orthorhombic terbium(III) telluride in Fddd was studied in r2SCAN meta-GGA, where its B0 equals 34 GPa.

scheelite-type lutetium orthovanadate was studied in r2SCAN meta-GGA, where its B0 equals 166 GPa. Experiment gives LuVO4 (I41/amd) a bulk modulus of 147 GPa (powder, high-pressure X-ray diffraction in methanol-ethanol).

monoclinic Ca₂V₃O₈ in C2/m was studied in r²SCAN+U, where its B0 equals 132 GPa.

Within r²SCAN+rVV10, benjaminite (Ag₃Bi₇S₁₂) is found to have a B0 of 51 GPa.

Within r²SCAN+U, triclinic Sr₆LaMn(BO₃)₆ in P1̄ is found to have a B0 of 76 GPa.

Within r²SCAN+rVV10, orthorhombic Y₂Rh₃In₅ in Cmc2₁ is found to have a B0 of 105 GPa.

monoclinic sodium trihydrogen selenite in P2₁/c was studied in r²SCAN+rVV10, where its B0 equals 28 GPa.

Al2SbAs in I-42d was studied in r2SCAN meta-GGA, where its B0 equals 65 GPa.

Within r²SCAN+rVV10, triclinic Ga₂Ge₄O₁₀(O₂) in P1̄ is found to have a B0 of 52 GPa.

Within r2SCAN meta-GGA, inverse perovskite Sc₃AlN is found to have a B0 of 116 GPa.

cesium silver indium chloride double perovskite was studied in r2SCAN meta-GGA, where its B0 equals 30 GPa.

Within r2SCAN meta-GGA, Cr3MnAl2 in P4/mmm is found to have a B0 of 94 GPa.